LDA gives AlBN2 (space group R3m) (+1% uniaxial strain along [0001], other dimensions held) a strain-induced change in total energy of 1.686 meV/atom and a uniaxial stress (tension positive) of 6.758 GPa.
PET-OMat-S (machine-learned potential) gives GeBiSbTe4 (space group C2/m, no. 12) (ε_biax = -1% in the (001) plane) an atomic volume of 31.1 Å3/atom.
r2SCAN+rVV10 gives ZnCd2Hg3S3Te3 (space group Cm) (+1% biaxial strain in the (001) plane) a strain-induced change in total energy of 1.613 meV/atom and an average in-plane stress (tensile positive) of 0.869 GPa.
PBE predicts that Co4HfP2 (space group P42/mnm, no. 136) has a ΔH_f of -0.73 eV per atom.
PBE predicts that Al4SnMgO8 (space group C2/m, no. 12) has a m_e* of 0.62 m_0.
MACE-MPA-0 (machine-learned potential) predicts that WVGe2Si2 (space group P4mm) has a lowest optical phonon frequency at Γ (imaginary shown as negative) of 102.4 1/cm.
optB88-vdW gives ScGaZnO4 (space group R3m) (on the lattice of InGaZnO4) a computed VBM–CBM gap of 2.19 eV.
PBEsol predicts that Ti2ZrPb3O9 (space group Cmmm, no. 65) (at p = 2.5 GPa) has a m_e* of 0.67 m_0.
PET-OMat-S (machine-learned potential) predicts that TiCo6SiGe5 (space group P6mm, no. 183) (at p = 5 GPa) has an atomic volume of 12.4 Å3/atom.
PBE gives SnSi3Ge4 (space group P-43m, no. 215) (ε_biax = +2% in the (001) plane) a lowest optical phonon frequency at Γ (imaginary shown as negative) of 74.57 1/cm.
PBEsol predicts that In3GaSe4 (space group Cmmm) (-1.5% uniaxial strain along [001]) has an atomic volume of 23.4 Å3/atom.
r2SCAN predicts that titanium orthosilicate (space group P21, no. 4) has a computed VBM–CBM gap of 4.03 eV.
PBE gives gamma-copper monobromide (space group F-43m, no. 216) an atomic volume of 23.5 Å3/atom. In the lab, it shows a volume of 23.09 Å³/atom (diffraction).
LDA gives CuLiO (space group Cmcm, no. 63) a computed minimum vertical band gap of 1.238 eV.
PBE+D3(BJ) predicts that MoSeTe (space group P3m1, no. 156) (ε_biax = +1.5% in the (0001) plane) has a strain-induced change in total energy of 5.361 meV/atom and an average in-plane stress (tensile positive) of 2.665 GPa.
PBE predicts that Mg2AsBr (space group R-3m) (-1% biaxial strain in the (10-10) plane) has an atomic volume of 23.1 Å3/atom.
HSE06@PBE predicts that Ga2PAs (space group P-4m2) (+0.5% biaxial strain in the (100) plane) has a computed minimum vertical band gap of 1.862 eV. Experimentally, GaP0.5As0.5 (alloy, F-43m) has a smallest direct gap of 2.04 eV (polycrystal, 1e+17 carriers per cm³, 300 K, electroreflectance).
PBE gives LuNiSn4 (space group Cmmm) an atomic volume of 23.2 Å3/atom.
rev-vdW-DF2 predicts that AlGaO3 (space group R3c, no. 161) (at p = 5 GPa) has a directionally averaged hole effective mass (harmonic mean) of 1.516 m_0.
WC gives a sheet of Hf2VSe6 a D(E) averaged from about 0.2 eV below to about 0.2 eV above E_F of 0.502 states/eV per atom, a spin polarisation in the vicinity of the Fermi level of 81.61 % and a highest spin moment of any atom of 1.141 Bohr magnetons.
r2SCAN+SOC predicts that NbBiLi2O6 (space group P4/m, no. 83) (at p = 16 GPa) has an atomic volume of 11.0 Å3/atom.
EAM (force field) predicts that AlAg2Co (space group P3m1, no. 156) (at p = 15 GPa) has an atomic volume of 13.9 Å3/atom.
PBE gives MgZn3O4 (space group P3m1) (+1.2% biaxial strain in the (0001) plane) a strain-induced change in total energy of 2.251 meV/atom and an average in-plane stress (tensile positive) of 2.377 GPa.
PBEsol gives GeSi5 (space group I-4m2, no. 119) (ε_biax = -1% in the (110) plane) a lowest optical phonon frequency at Γ (imaginary shown as negative) of 104.3 1/cm.